Calculated properties

1. Ta2Si (I4/mcm): rMS-RPBEl cell volume per atom 16 Å3/atom
2. ZrPd2 (I4/mmm): WC cell volume per atom 17 Å3/atom
3. Nb6C2ON3 (Cm), +2.4% biaxial strain in the (001) plane: r2SCAN+SOC cell volume per atom 12 Å3/atom
4. SrAl2C2 (P-3m1): PET-OMAD-S (machine-learned potential) cell volume per atom 14 Å3/atom
5. Al6As5Sb (P-4m2), pressurized to 3 GPa: GGA-PBEsol cell volume per atom 23 Å3/atom
6. Ti3Si (Cmcm): r2SCAN+rVV10 cell volume per atom 15 Å3/atom
7. hexagonal ZrO (P-62m): LAK cell volume per atom 13 Å3/atom [observed: ZrO (Fm-3m): volume = 12.33 Å³/atom (diffraction)]
8. Ba2Sr2Ti2Se7S (P1): MACE-MPA-0 (machine-learned potential) cell volume per atom 32 Å3/atom
9. Ga4PN2Sb (P-4m2): MACE-MPA-0 (machine-learned potential) cell volume per atom 18 Å3/atom
10. CrB-type YGe (Cmcm): GGA-PBEsol cell volume per atom 22 Å3/atom
11. Hg4SSeTe2 (I-42m), uniaxial strain ε = -2.4% along [110]: PBEsol0+SOC cell volume per atom 30 Å3/atom
12. GeIBr2 (C2/m), pressurized to 8 GPa: r2SCAN+D3(BJ) cell volume per atom 27 Å3/atom
13. Cs4SSe (R-3m): r²SCAN cell volume per atom 48 Å3/atom
14. Sc2Ru3In (Cmmm): HSE cell volume per atom 16 Å3/atom
15. Sr5EuMg2Ag4 (I4/mmm): HISS cell volume per atom 33 Å3/atom
16. Sr2O5I (C2): HSE cell volume per atom 18 Å3/atom